First-principles data

rhombohedral Pb1 Se4 Sn1 Zn2 (space group R3m, No. 160) by HSE06 (remark: doubtful: it includes the strain energy of another functional's geometry) → heat of formation -0.5 eV atom⁻¹
orthorhombic Nb1 Ti5 (space group Amm2, No. 38), ε_[001] = -2%, uniaxial by r²SCAN → d_max from Nb to its first coordination shell 3.578 Å, strain averaged over the two transverse directions 0.739 %
SeS (space group P1) by HSE06+D3 → theoretical smallest direct gap 3.054 eV
monoclinic Pt2 Se3 Ta1 Te3 (space group Cm, No. 8), at 4 GPa by HSE12s+SOC (remark: doubtful: the average over energy may be far from the value at the Fermi level itself, and can even change the other way) → DOS within ~0.2 eV of EF 0.420 states/eV per atom
Na2BaSiSe4 (space group I-42m) by HSE06 → theoretical Eg 3.2 eV
hexagonal B2 Mn1 (space group P6/mmm, No. 191) by WC → total magnetic moment per atom 0.0 Bohr magnetons per atom [measured: saturation moment per atom 0.0833 μB (AlB2 type, bulk magnetic measurements)]
tetragonal Cl2 Cr1 F1 In1 (space group P4/mmm, No. 123), FM configuration by HISS (remark: doubtful) → theoretical Eg 2.0 eV
Mg3BN3 (space group P4/mmm) by r²SCAN → V/N 11 A^3/atom [measured: Mg3BN3 (P63/mmc): volume 12.46 Å³/atom (diffraction)]